Within SG4, Sn_{Zn} in Sc4Ru2ZnGa (No. 166) (1 in every 4 substituted) is found to have an electronic DOS in a window of about ±0.4 eV centered on the Fermi energy of 0.553 states/eV per atom. Sn2ZnO3 (Pmmn) was studied in MACE-MPA-0+D3(BJ) (machine-learned potential), where its Voigt–Reuss–Hill shear modulus equals 15.40 GPa, its Young's modulus (Voigt–Reuss–Hill average) equals 40.48 GPa and its polycrystalline Poisson's ratio ν (Hill average) equals 0.314. A (1 0 0)-oriented surface of Al5AsSb4 (No. 44) (slab thickness = 4.3 Å) was studied in r2SCAN+rVV10, where its E_vac − E_CBM equals 3.71 eV. Within r2SCAN+rVV10, N_{O} (next to 6 Mg) in Mg6MnFeO8 (No. 123) (1 in every 16 substituted) is found to have an electronic DOS in a window of about ±0.4 eV centered on the Fermi energy of 0.088 states/eV per atom, a spin polarization P close to the Fermi level of 99.39 %, a total spin moment ms of the cell of 1 μ_B and a largest atomic spin magnetic moment of 4.223 μ_B. Within r2SCAN+SOC, a (10-10)-oriented surface of LaPt2Ga (No. 194) (slab thickness = 15.2 Å) is found to have an E_vac − EF of 3.65 eV. MnFe2Ni3 (No. 123) was studied in HSE06 (remark: doubtful: it includes the strain energy of another functional's geometry), where its heat of formation equals -0.04 eV/atom. Within r2SCAN+D3(BJ), a neutral Hf vacancy (site 1 of 2) in a sheet of Hf3PtS8 (36-atom cell) (remark: doubtful: the moment doesn't fit the electron count, so bands are partly filled on this k-mesh) is found to have a calculated largest spacing between adjacent energy levels near the Fermi level of 0.990 eV and a calculated highest occupied to lowest unoccupied eigenvalue gap of 0.000 eV. A neutral Ge vacancy in SnHfGe2O7 (C2) (33-atom cell, from the pure elements) was studied in vdW-DF3-opt2 (remark: doubtful: it includes the strain energy of another functional's geometry), where its defect formation enthalpy ΔHf equals 3.85 eV. A (11-20)-oriented surface of Zr2ZnN (No. 166) (slab thickness = 9.8 Å) was studied in HISS+SOC (remark: doubtful: it includes the strain energy of another functional's geometry), where its surface energy per unit area equals 2.02 J m⁻². Within LAK, V_{Si}^× (next to 2 Ge, 3 Mo, 3 Si and 2 Ta) in Ta2MoGe2Si4 (No. 5) (supercell of 27 atoms) is found to have an electronic DOS in a window of about ±0.4 eV centered on the Fermi energy of 0.304 states/eV per atom. Cu4Zn2SnGeSe8 (No. 5) was studied in PBEsol+D3(BJ), where its cell volume per atom equals 22.0 Å³ per atom. Within HSE06, a (1 0 0)-oriented surface of Ru4NiSi5 (No. 12) (slab thickness = 11.7 Å) is found to have an electronic DOS in a window of about ±0.2 eV centered on the Fermi energy of 0.253 states/eV per atom. K_{i}^× in K2MgCoH6 (No. 147) (vs. pure elements, 30 atoms/cell) was studied in BLYP (remark: doubtful: it includes the strain energy of another functional's geometry), where its defect formation enthalpy ΔHf equals 2.04 eV. A (1 0 0)-oriented surface of LaZnSi (No. 119) (slab thickness = 6.3 Å) was studied in r²SCAN, where its electronic DOS in a window of about ±0.2 eV centered on the Fermi energy equals 0.792 states/eV per atom. Within r2SCAN+D3(BJ), GaAlSe3 (No. 12) (remark: doubtful) is found to have a me* of 0.21 m0. Within LDA, S substituting for I in Rb3OI (P63/mmc) (1 in 6) is found to have a total spin moment ms of the cell of 0.999 μ_B and a largest atomic spin magnetic moment of 0.137 μ_B. A (1 0 0)-oriented surface of KCdAs (No. 129) (slab thickness = 9.0 Å) was studied in optB88-vdW (remark: doubtful: it includes the strain energy of another functional's geometry), where its surface energy per unit area equals 0.56 J m⁻². Within HSE06, a (100)-oriented film of CoPt2Ni4 (thickness t ≈ 8 Å (ordered-cell indices)) is found to have an electronic DOS in a window of about ±0.2 eV centered on the Fermi energy of 0.298 states/eV per atom, a spin polarization P close to the Fermi level of -15.67 % and a largest atomic spin magnetic moment of 2.344 μ_B. Pd substituting for Ni (site 5 of 5) in Mn4Fe3Ni5 (Cm) (1 in 15) was studied in PET-OMat-S (machine-learned potential) (remark: not the ground state), where its substitution energy E_sub equals 0.12 eV. Within GGA-PBEsol, Hf2RuSi2 (No. 127) is found to have a B0 of 191 GPa. A (0 0 1)-oriented surface of Ag2ZnF5 (No. 63) (slab thickness = 10.6 Å) was studied in GGA-PBEsol, where its surface energy per unit area equals 0.16 J m⁻². Ge_{C} in 3R β-CuCNS (1 in every 13 substituted) was studied in M06-2X, where its calculated highest occupied to lowest unoccupied eigenvalue gap equals 4.082 eV. Within GGA-PBEsol, a (10-11)-oriented surface of Ti6Co7 (No. 166) (slab thickness = 12.1 Å) (remark: doubtful: two programs disagree under PBEsol) is found to have a largest atomic spin magnetic moment of 0.566 μ_B. RbMnI3 (No. 2) was studied in MS-B86bl, where its largest atomic spin magnetic moment equals 4.301 μ_B. tetragonal AgInSe2 was studied in GGA-PBEsol, where its cell volume per atom equals 27.2 Å³ per atom. Measurements on AgInSe2 (I-42d) find a volume of 27.27 Å³/atom (diffraction). Within optB88-vdW, W3SiGe5 (No. 5) is found to have a mixing enthalpy with respect to P6222 WSi2 and P6222 WGe2 of 17.82 meV/atom. Within r²SCAN, a (1 1 0)-oriented surface of Ta3NbC (No. 12) (slab thickness = 12.5 Å) is found to have a mean nearest-neighbour (NN) spacing of 2.336 Å, a film thickness measured between the outermost atomic centers of 11.92 Å and a shortest nearest-neighbor distance of 2.037 Å. Within GGA-PBEsol, the (010) surface of Fe3PdNi6 (P21/m) (8.1 Å film) is found to have an E_vac − EF of 5.10 eV. Within r²SCAN, Sc4CdAg (No. 65) is found to have an electronic DOS in a window of about ±0.4 eV centered on the Fermi energy of 1.333 states/eV per atom and a mixing enthalpy with respect to I4/mmm Sc2Cd and I4/mmm Sc2Ag of 13.58 meV/atom. Within rVV10, HfTiNbTe6 (Cm) is found to have a calculated VBM–CBM gap of 0.00 eV. A (10-11)-oriented surface of Au6AgSn8 (No. 148) (slab thickness = 13.1 Å) was studied in r²SCAN, where its mean nearest-neighbour (NN) spacing equals 2.763 Å, its film thickness measured between the outermost atomic centers equals 11.81 Å and its shortest nearest-neighbor distance equals 2.684 Å. Within LDA, the (001) surface of Ca3Ir2Zn3 (Cmcm) (14.8 Å film) is found to have an E_vac − EF of 3.49 eV.